Computed values

compound, space group, case, method, remark, result, lab value
In2HfZrSi2, "P-3m1, no. 164", on the lattice of Mg2HfZrSi2, PBE, -, electronic density of states near the Fermi level (within about 0.2 eV) 0.780 states/eV per atom, -
gamma-lithium beryllium silicate, -, -, PBE0@PBE, -, calculated band-gap energy 8.35 eV, -
TiReS3Se, "P3m1, no. 156", -, PBE+D3(BJ), -, volume 18.4 Å3/atom, -
BiP6, "C2/m, no. 12", +0.5% uniaxial strain along [001], LDA, -, electronic density of states near the Fermi level (within about 0.2 eV) 0.406 states/eV per atom, -
thallium indium disulfide-III, -, +1% biaxial strain in the (11-20) plane, MACE-MPA-0 (machine-learned potential), -, volume 25.0 Å3/atom, unstrained TlInS2 (P63/mmc): volume = 23.43 Å³/atom (diffraction)
Zr3HfO8, P-4m2, +0.75% biaxial strain in the (001) plane, HSE06@PBE, -, calculated band-gap energy 6.03 eV, -
hcp copper, -, started as hcp, PBE, -, volume 12.1 Å3/atom, Cu (Fm-3m): volume = 11.60 Å³/atom (diffraction)
HfNbO4, "P-4m2, no. 115", -, SevenNet-0 (machine-learned potential), -, elastic stiffness coefficient c44 15.65 GPa; νH 0.373, -
silicon carbide, "Ama2, no. 40", -, PBEsol, -, density ρ 3.007 g cm⁻³; avg. NN distance rNN 1.715 Å; lattice parameter a 2.903 Å; b lattice parameter 9.027 Å; unit-cell edge length c 6.761 Å; average distance from the C site to its 4 nearest neighbors 1.815 Å, SiC (phase not stated): density = 3.22 g/cm³ (whisker)
ScNb2, P63/mmc, -, PBE, doubtful: it includes the strain energy of another functional's geometry, formation enthalpy 0.27 eV atom⁻¹, -
CdMn3Se4, "P3m1, no. 156", +1.6% biaxial strain in the (0001) plane, PBE, -, lattice parameter a 4.322 Å; unit-cell edge length c 13.49 Å; density ρ 4.513 g cm⁻³; avg. NN distance rNN 2.583 Å; shortest Se nearest-neighbour distance 2.553 Å; maximum first-shell bond length around selenium 2.691 Å, -
Fe7CoPdNi5, "P4mm, no. 99", -, rSCAN, doubtful: it includes the strain energy of another functional's geometry, formation enthalpy -0.06 eV atom⁻¹, -